Simulation summary

We ran DFT (PBEsol) on a neutral Ru vacancy (next to 3 Ir and 9 Ru) in Ru5Ir (R32) (24-atom cell) and found that its density of states within about 0.4 eV of the Fermi energy is 0.912 states/eV per atom. When LiSc (C2/m) is calculated with optB86b-vdW, the density of states within about 0.4 eV of the Fermi energy is 1.328 states/eV per atom. We ran DFT (PBEsol) on substitutional molybdenum on the tungsten site in W2B (I4/mcm, no. 140) (sublattice concentration 1/16) and found that its density of states within about 0.4 eV of the Fermi energy is 0.549 states/eV per atom. When Co3NiSi8 (I4/mmm) is calculated with DFT (PBE), the density of states within about 0.4 eV of the Fermi energy is 0.259 states/eV per atom. When a freestanding sheet of TaSn2SSe5 is calculated with DFT (PBEsol), the density of states within about 0.4 eV of the Fermi energy is 0.248 states/eV per atom. When a neutral C vacancy in Ti3CN2 (I4/mmm) (30-atom cell) is calculated with DFT (PBEsol), the density of states within about 0.4 eV of the Fermi energy is 0.382 states/eV per atom. We ran DFT-LDA on a neutral rhenium-on-molybdenum antisite (site 1 of 3) in Mo3ReS7Te (P3m1, no. 156) (36-site supercell) and found that its density of states within about 0.4 eV of the Fermi energy is 0.367 states/eV per atom. We ran DFT (PBEsol) on substitutional nitrogen on the oxygen site in monoclinic NaNiO2 (with 12.5% nitrogen) and found that its density of states within about 0.4 eV of the Fermi energy is 0.359 states/eV per atom, its near-EF spin polarization is 79.49 %, its net spin magnetic moment per cell is 3 μB and its largest single-site spin moment (m_max) is 0.695 μB. When HfSTe (P3m1, no. 156) is calculated with optB88-vdW, the density of states within about 0.4 eV of the Fermi energy is 0.182 states/eV per atom. When TiCo2Al (P4/mmm) is calculated with PW91, the density of states within about 0.4 eV of the Fermi energy is 0.600 states/eV per atom, the near-EF spin polarization is 31.47 % and the largest single-site spin moment (m_max) is 0.501 μB. In experiments on TiCo2Al (Fm-3m), the ordered moment is 0.35 μB (for Co). We ran DFT (PBEsol) on a neutral silicon-on-tungsten antisite in tetragonal WSi2 (I4/mmm, no. 139) (27-site supercell) and found that its density of states within about 0.4 eV of the Fermi energy is 0.229 states/eV per atom. When ThAu (Cmcm) is calculated with DFT (PBEsol), the density of states within about 0.4 eV of the Fermi energy is 0.983 states/eV per atom. We ran DFT (PBEsol) on substitutional boron on the carbon site (site 1 of 2) in Pb4C3Ge (P-4m2, no. 115) (with 8.33% boron) (remark: doubtful: the average over energy may be far from the value at the Fermi level itself, and can even change the other way) and found that its density of states within about 0.4 eV of the Fermi energy is 0.168 states/eV per atom. When LaPt2Si2 (Cmme) is calculated with DFT (PBEsol), the density of states within about 0.4 eV of the Fermi energy is 0.500 states/eV per atom. When a neutral silicon-on-arsenic antisite in ZnSiAsSb (R3m, no. 160) (28-site supercell) is calculated with DFT (PBEsol), the density of states within about 0.4 eV of the Fermi energy is 0.149 states/eV per atom. When a neutral H interstitial in rock-salt ZrN (Fm-3m) (32-atom cell) is calculated with DFT (PBEsol), the density of states within about 0.4 eV of the Fermi energy is 0.302 states/eV per atom.